Q: What does PET-MAD-S 1.6 (machine-learned potential) give for Cs2PbSnCl6 (P4/mmm)?
A: The G_VRH is 9.68 GPa, the Young's modulus (Voigt–Reuss–Hill average) is 25.65 GPa, the second-order elastic constant C11 is 51.41 GPa, the second-order elastic constant C12 is 11.03 GPa, the second-order elastic constant C13 is 10.71 GPa and the second-order elastic constant C33 is 51.81 GPa.

Q: What does DFT (r2SCAN) give for Ti3TaO8 (Immm)?
A: The magnetic moment is 0.08 Bohr magnetons per atom.

Q: What does PET-OMAD-S (machine-learned potential) give for TiMo5N6 (C2/m)?
A: The formation energy is -0.81 eV atom⁻¹.

Q: What does CHGNet 0.3.0 (machine-learned potential) give for AlBN2 (P3m1) (+2.4% uniaxial strain along [0001])?
A: The volume per atom is 8.3 Å^3/atom.

Task: estimate the DFT (PBEsol) result for MgLi (Pm-3m) (on the lattice of MgAu).
Answer: avg. NN distance rNN 2.822 Å and mean distance between the lithium site and the 8 closest atoms 2.822 Å

Q: What does DFT (PBEsol) give for PbSi5C3Ge3 (P3m1)?
A: The mean density of states in a window of roughly ±0.4 eV centred on EF is 0.119 states/eV per atom.

Q: What does DFT (r2SCAN) give for scheelite-type BaWO4 (I4_1/a)?
A: The formation energy is -2.88 eV atom⁻¹.
In the lab, it shows a formation enthalpy of -407 kcal/mol (298 K).

Q: What does AM05 give for ordered PtNiGe0.5Si1.5 (Pm) (remark: doubtful: it includes the strain energy of another functional's geometry)?
A: The formation energy is -0.61 eV atom⁻¹.

Q: What does HSEsol give for a two-dimensional crystal of CNH6F (remark: doubtful)?
A: The ionization potential is 9.03 eV.

Task: estimate the hybrid DFT (HSE06) result for a two-dimensional crystal of ZrSn3S8.
Answer: ionization potential 7.30 eV

Task: estimate the DFT (r2SCAN) result for WMn2Sn (Fm-3m) (+3.6% biaxial strain in the (001) plane).
Answer: volume per atom 14.6 Å^3/atom
Experiment gives unstrained WMn2Sn (Fm-3m) a volume of 15.75 Å³/atom (diffraction).

Q: What does DFT (PBE) give for K4OI2 (I4/mmm) (+1% biaxial strain in the (100) plane)?
A: The strain energy Es is 0.555 meV per atom and the average in-plane stress (tensile positive) is 0.284 GPa.